Simulation summary

crystal; symmetry; case; functional; remark; highest zone-center phonon frequency [cm-1]; experiment
anti-ReO3 copper nitride; -; +1.5% uniaxial strain along [111]; HSE06; without LO-TO splitting; 664; Cu3N (cubic anti-ReO3, Pm-3m): highest zone-centre phonon 629.1 cm⁻¹ (film, FTIR reflectivity and transmissivity)
WPt5; P-62m; +3% uniaxial strain along [1-100], other dimensions held; r2SCAN; without LO-TO splitting; 173; -
Sr3Sc2O7; I4/mmm; -; PBEsol; without LO-TO splitting; 585; -
Sc2SeS; R3m; -; PET-OMat-S (machine-learned potential); without LO-TO splitting; 337; -
CdNbCu4; F-43m; -; r2SCAN; without LO-TO splitting; 334; -
CdHgZnTe3; P3m1; -; r2SCAN; without LO-TO splitting; 176; -
SrCr2C2; I4/mmm; -; N12; without LO-TO splitting; 625; -
In4PAsSb2; Pmm2; at 3 GPa; PET-OMat-S (machine-learned potential); without LO-TO splitting; 287; -
MoAuZn; P4mm; -; HSE06; without LO-TO splitting; 222; -
ZnAg2SnTe4; I-42m; -; MACE-MPA-0 (machine-learned potential); without LO-TO splitting; 163; -
Cu2In; Cmcm; at 4 GPa; PBEsol; without LO-TO splitting; 230; -
InB4P5; R3m; -; PBEsol; without LO-TO splitting; 799; -
InGeTe2; R-3m; +3% biaxial strain in the (0001) plane, other dimensions held; HSE06; without LO-TO splitting; 137; -
Ag2CaPbBr6; R3; -; vdW-DF; without LO-TO splitting; 166; -
WMoVCrC2; P4mm; on the lattice of NbMoVCrC2; PBEsol; without LO-TO splitting; 697; -
NiTe (nickel(II) telluride); R3m; on the lattice of PdTe; r2SCAN; without LO-TO splitting; 174; -
SrSbNO2; Ima2; -; LDA; without LO-TO splitting; 823; -
CoNiAgIr; Pmm2; -; PBEsol; without LO-TO splitting; 259; -
Be3Hg5S6Se2; P3m1; -; PET-OMat-S (machine-learned potential); without LO-TO splitting; 617; -
Eu2FeH6; Fm-3m; +1% biaxial strain in the (001) plane, other dimensions held; r2SCAN; without LO-TO splitting; 1612; -
LiFeTi2O6; R3; -; MACE-MPA-0 (machine-learned potential); "not the ground state; without LO-TO splitting"; 700; -
Ga6P3As2Sb; P3m1; -; GFN1-xTB (tight binding); without LO-TO splitting; 340; -
KLiSe; P4/nmm; -; PBEsol; without LO-TO splitting; 370; -
SrMgCu2Si2; P-3m1; -; PET-OMat-S (machine-learned potential); without LO-TO splitting; 291; -
Zn2SnGeO6; R3; -; PBEsol; without LO-TO splitting; 637; -
AuAg; P-6m2; -; rev-vdW-DF2; without LO-TO splitting; 141; -
ZrV2S4Se2; P-3m1; -; r2SCAN+rVV10; without LO-TO splitting; 382; -
Al4CO4 (aluminum tetraoxycarbide); Cmc21; +1% uniaxial strain along [010]; PBEsol; without LO-TO splitting; 888; -
BaPdH6; R-3m; on the lattice of SrPdH6; HSE06; without LO-TO splitting; 2077; -
MgCd3Se2Te2; Cmm2; -; PET-OMAD-S (machine-learned potential); without LO-TO splitting; 267; -
TaWRu4Pt2; I4/mmm; -; PBEsol; without LO-TO splitting; 255; -
Ga4AlPAs4; R3m; -2.25% biaxial strain in the (0001) plane; PET-OMat-S+D3(BJ) (machine-learned potential); without LO-TO splitting; 445; -